Compound	Space group	Case	lab value	Method	Average volume per atom [Å3/atom]
LaSO	#64	biaxial ε<sub>∥</sub> = -2.25%, (001) plane	unstrained LaSO (Cmce): volume 19.43 Å³/atom (diffraction)	DFT (PBEsol)	18.4
moschelite (HgI)	I4/mmm	-	volume 34.92 Å³/atom (150 K, diffraction)	DFT-LDA	32.3
L12-ordered CuAu<sub>3</sub>	-	-1% strain applied along the [001] axis	unstrained CuAu3 (Pm-3m): volume 15.76 Å³/atom (diffraction)	PET-OMAD-S (machine-learned potential)	15.6
CdZn3S2Se2	R3m	+1.2% biaxial strain in the (11-20) plane	-	DFT (r2SCAN)	22.9
Mo<sub>4</sub>SrBa<sub>3</sub>O<sub>16</sub>	#1	-	-	DFT (r2SCAN)	16.2
Zn3GeO4	R3m	+1.5% biaxial strain in the (0001) plane	-	rev-vdW-DF2	12.7
NaMoO3	R-3c	-0.5% biaxial strain in the (0001) plane	-	DFT-LDA	11.1
AlCuPt	#216	-	-	DFT (r2SCAN)	15.5